1. C2Nb3Si2V in Pm: DFT (r2SCAN) intrinsic resistivity at 300 K 33.2 uOhm cm
2. S5SeZr3 in R3: rVV10 volume per atom 23.6 Å^3/atom
3. K2NiF4-type Ca2SiO4 in I4/mmm: PBEsol+U volume per atom 10.5 Å^3/atom [experiment: Ca2SiO4 (P21/c): volume 12.37 Å³/atom (diffraction)]
4. Al3GaN4 in R3m, at 4 gigapascals: N12-SX calculated E_g (direct) 4.772 eV [experiment: Al0.75Ga0.25N (alloy, wurtzite, P63mc): band gap 5.25 eV (film, 300 K, deep-UV photoluminescence)]
5. GaIr2Zr in I4/mmm: LAK density of states N(E) averaged over approximately E_F ± 0.2 eV 0.224 states/eV per atom, average band velocity magnitude at E_F 8.857 10⁵ m/s
6. AsC2SbZr4 in P-6m2: SG4 volume per atom 16.7 Å^3/atom
7. CoIr10Ni in I4/mmm: PET-OMat-S (machine-learned potential) bulk modulus 302 GPa
8. AlOSc3 in Pm-3m: DFT (r2SCAN) (remark: without LO-TO splitting) top zone-centre optical mode 497 cm^-1
9. beryllium monoxide (BeO) in F-43m, +1% isotropic strain within the (110) plane: hybrid DFT (HSE06) calculated bandgap energy 8.59 eV [experiment: unstrained BeO (wurtzite, P63mc): band gap 10.6 eV]
10. Nb2O12Sc5 in C2/m, -0.5% isotropic strain within the (100) plane: PET-MAD-S 1.6 (machine-learned potential) volume per atom 11.6 Å^3/atom
11. AsBaISr in R3m, -1.6% isotropic strain within the (11-20) plane: hybrid DFT (HSE06) length of lattice vector a 4.681 Å, cell parameter along the c axis 23.94 Å, crystallographic density D_x 4.620 g/cm^3, average nearest-neighbor distance 3.218 Å, smallest first-neighbour distance of iodine 3.504 Å, distance from iodine to the furthest atom in its first coordination sphere 3.701 Å
12. IrNiPt2Ta2Zn2 in C222, +0.8% isotropic strain within the (001) plane: CHGNet 0.3.0 (machine-learned potential) energy relative to the unstrained structure 1.026 meV atom⁻¹, mean in-plane stress (negative in compression) 1.343 GPa
13. CSi5 in I-4m2: GFN1-xTB (tight binding) density of states N(E) averaged over approximately E_F ± 0.2 eV 0.065 states/eV per atom
14. GaInS3 in Cmc21, +1.5% isotropic strain within the (010) plane: r2SCAN+D3(BJ) (remark: without LO-TO splitting) top zone-centre optical mode 382 cm^-1
15. GeSi in Iba2: r2SCAN+rVV10+SOC density of states N(E) averaged over approximately E_F ± 0.2 eV 0.082 states/eV per atom
16. GaMnRh2 in Fm-3m, uniaxial strain ε = +1.5% along [001]: LDA+SOC density of states N(E) averaged over approximately E_F ± 0.2 eV 0.624 states/eV per atom, maximum atom-resolved spin moment 3.293 Bohr magnetons, maximum absolute local orbital moment 0.037 Bohr magnetons
17. γ-CuTi-type AgTi: hybrid DFT (HSE06) calculated bandgap energy 0.00 eV
18. Na6Po2Te in Immm: DFT (PBEsol) low-frequency dielectric constant 8.4
19. MoNTa in P4/nmm: hybrid DFT (HSE06) minimum optical phonon frequency ω_min at the Γ point (imaginary modes negative) 116.7 cm^-1
20. CaTaIr2Al in I-4m2: hybrid DFT (HSE06) ΔH_f -0.73 eV atom⁻¹
21. MgTe6Zn5 in P3m1, +1.6% isotropic strain within the (10-10) plane: GW (G0W0@PBEsol) calculated E_g (direct) 2.009 eV
22. Na3NbO9Ta2 in Cmmm: DFT (PBEsol) Debye temperature (elastic) 622.6 K
23. Zr3C2N in P-3m1: rev-vdW-DF2 density of states N(E) averaged over approximately E_F ± 0.2 eV 0.180 states/eV per atom
24. AlGaSe5 in I-4, at 0.5 gigapascals: DFT (PBEsol) (remark: without LO-TO splitting) top zone-centre optical mode 371 cm^-1